Calculated properties

Mn5Si3O12 (space group Ia-3d) / rev-vdW-DF2 / magnetic moment per atom: 0.1 μB/atom
GdCd4O10B3 (space group Cm, no. 8) / vdW-DF3-opt2 / magnetic moment per atom: 0.4 μB/atom
MgZn2-type Fe2Sc / BEEF-vdW / magnetic moment per atom: 1.0 μB/atom; vs experimental value: net moment = 0.967 μB/atom (at 4.2 K, by magnetometry)
BiCu3O8Se2Cl francisite / DFT-PBEsol (remark: in its own antiferromagnetic order) / magnetic moment per atom: 0.0 μB/atom
gamma′-tetrairon nitride / vdW-DF-cx / magnetic moment per atom: 1.9 μB/atom; vs experimental value: saturation moment per atom = 1.8 μB (γ', 0 K)
RhHo (space group Pm-3m, no. 221) / MS2 (remark: 4f moments left out) / magnetic moment per atom: 0.0 μB/atom
type-a potassium copper fluoride / DFT-HSE06 (remark: in its own antiferromagnetic order) / magnetic moment per atom: 0.0 μB/atom
D022 Pt3V / DFT-PBEsol / magnetic moment per atom: 0.1 μB/atom; vs experimental value: saturation moment per atom = 0.025 μB (4.2 K, high-field magnetization to 150 kOe)
Heusler AlTiCo2 / r2SCAN0 (remark: in its own antiferromagnetic order) / magnetic moment per atom: 0.0 μB/atom; vs experimental value: saturation moment per atom = 0.175 μB (L2_1)
CsCl-type zirconium cobalt / LAK / magnetic moment per atom: 0.5 μB/atom
anti-CdCl2-type diyttrium carbide / DFT-HSE06 / magnetic moment per atom: 0.1 μB/atom
barium nickel tantalate (space group P-3m1, no. 164) / r2SCAN+D4 (remark: in its own antiferromagnetic order) / magnetic moment per atom: 0.0 μB/atom
vaesite (nickel disulfide) / PBE+U (remark: in its own antiferromagnetic order) / magnetic moment per atom: 0.0 μB/atom
GdPt (space group Pnma) / r2SCAN+D3 / magnetic moment per atom: 3.6 μB/atom; vs experimental value: net moment = 3.35 μB/atom (at 4.2 K, from the spontaneous magnetisation)
Eu2ZnGe2OS6 (space group P-421m) / DFT-r2SCAN (remark: in its own antiferromagnetic order) / magnetic moment per atom: 0.0 μB/atom
molybdenum sesquisulfide (space group P2_1/m, no. 11) / vdW-DF3-opt2 / magnetic moment per atom: 0.0 μB/atom
spinel CuRh2S4 (space group Fd-3m) / BEEF-vdW / magnetic moment per atom: 0.0 μB/atom
MnSO4 (space group Cmcm) / revPBE+D3 (remark: D3 may have made this false; in its own antiferromagnetic order) / magnetic moment per atom: 0.0 μB/atom
CdCl2-type nickel chloride / vdW-DF3-opt2 (remark: in its own antiferromagnetic order) / magnetic moment per atom: 0.0 μB/atom
Na2IrO3 (space group C2/m) / optB86b-vdW / magnetic moment per atom: 0.2 μB/atom
hexagonal diiron phosphide / revTPSS / magnetic moment per atom: 1.0 μB/atom; vs experimental value: saturation moment per atom = 0.9567 μB (hexagonal Fe2P type, magnetisation)
Ga3Sc5 (space group P6_3/mcm, no. 193) / HSE06+D3 / magnetic moment per atom: 0.0 μB/atom
C15 ZrCr2 (space group Fd-3m) / rVV10 / magnetic moment per atom: 0.0 μB/atom
gamma-TiAl (space group P4/mmm) / DFT-r2SCAN (remark: in its own antiferromagnetic order) / magnetic moment per atom: 0.0 μB/atom
Ir2Ce (space group Fd-3m, no. 227) / vdW-DF-cx / magnetic moment per atom: 0.0 μB/atom
perovskite gadolinium scandate / PBE0 (remark: in its own antiferromagnetic order) / magnetic moment per atom: 0.0 μB/atom
B2 RhGd / PBE0 / magnetic moment per atom: 3.4 μB/atom; vs experimental value: RhGd (phase not stated): saturation moment per atom = 3.3 μB (4.2 K)
ZnMn2As2 (space group P-3m1, no. 164) / rVV10 (remark: in its own antiferromagnetic order) / magnetic moment per atom: 0.0 μB/atom
Ce15B8N25 (space group R-3c) / HSE06+D3 / magnetic moment per atom: 0.2 μB/atom
pseudo-hollandite Cr5TlSe8 / rVV10 / magnetic moment per atom: 0.2 μB/atom
BaDy2CuO5 (space group Pnma) / r2SCAN+rVV10 (remark: in its own antiferromagnetic order; 4f moments left out) / magnetic moment per atom: 0.0 μB/atom
L12 Pt3Lu / DFT-r2SCAN / magnetic moment per atom: 0.0 μB/atom